First-principles data

Q: What does PET-OMat-S+D3(BJ) (machine-learned potential) give for a Te atom occupying a Si lattice site (Te_Si) in B20 RuSi (substituted fraction x = 1/16)?
A: The substitution energy is 2.50 eV.

Task: estimate the DFT-PBEsol result for a neutral Al vacancy (V_Al) (site 4 of 6) in Ag1 Al6 Cu2 Ni1 [#8] (30-atom cell, μi = μi(pure element)).
Answer: defect formation energy 0.94 eV

Task: estimate the HSE06+D3 result for Lu3 O12 Sb3 Te1 [#1].
Answer: volume per atom 13.5 A^3/atom

In experiments on Hf6PtAl2 (P-62m), a = 7.905, c = 3.344 Å (polycrystal, X-ray powder diffraction).
Task: estimate the DFT-r2SCAN result for Hf6PtAl2 [P-62m].
Answer: lattice parameter a 7.917 angstrom and lattice parameter c 3.339 angstrom